First-principles data

- ThIrGa (P-62m): r2SCAN meta-GGA magnetic moment per atom 0.00 Bohr magnetons per atom
- CsKPtTe2 (Cmcm): optB86b-vdW magnetic moment per atom 0.00 Bohr magnetons per atom
- InZn2LiSe4 (I-42m, No. 121): G0W0 with the Wannier-Mott model (from r2SCAN) G0W0-BSE energy of the first direct exciton 2.81 eV
- ReHgO4 (R-3m, No. 166): r2SCAN+rVV10 atomic volume 18.6 A^3/atom
- MnCo2Rh3 (P4/mmm): r2SCAN meta-GGA magnetic moment per atom 0.43 Bohr magnetons per atom
- ZnCuBS3 (Cc, No. 9): HSE06 hybrid DFT theoretical Eg^dir 3.20 eV
- ZnS2O7 (P1): HSE06 hybrid DFT theoretical Eg^dir 6.81 eV, mass density 2.81 g/cm3, formation energy ΔEcp relative to the most competing phases 36 meV atom⁻¹
- K2OsO2(OH)4 (I4/m): r2SCAN+rVV10 atomic volume 10.9 A^3/atom; vs observed: K2OsO2(OH)4 (I4/mmm): volume = 11.30 Å³/atom (173 K, diffraction)
- Cd3Ag10Mg2Gd5 (I4/mmm, No. 139): r2SCAN meta-GGA atomic volume 21.4 A^3/atom
- PbAl2As2S (R3m, No. 160): r2SCAN meta-GGA atomic volume 24.3 A^3/atom
- TaAlO4 (C2/m, No. 12): r2SCAN meta-GGA atomic volume 11.8 A^3/atom; vs observed: volume = 11.73 Å³/atom (diffraction)
- Be2Co3V (P-3m1, No. 164): DFT (PBEsol) magnetic moment per atom 0.00 Bohr magnetons per atom
- CoMn2ReO6 (R3): r2SCAN+U theoretical bandgap energy 0.00 eV
- Co2NaO4 (Pmma, No. 51): r2SCAN+U largest atomic magnetic moment 1.05 Bohr magnetons, magnetisation μ0M 0.00 T, energy gain of the FM state over the most stable alternative spin configuration -9 meV per magnetic atom; vs observed: Na0.5CoO2 (alloy, Pmmn): ordered moment = 0.34 μB (for Co, Co1 site (larger moment), low temperature, neutron diffraction)
- AgUOsO6 (P21): r2SCAN+U largest atomic magnetic moment 1.13 Bohr magnetons, magnetisation μ0M 0.00 T, energy gain of the FM state over the most stable alternative spin configuration -88 meV per magnetic atom
- NaMn2AlTe4 (I-42m): r2SCAN+rVV10 modulus of rigidity 9 GPa, Young's modulus (Y) 26 GPa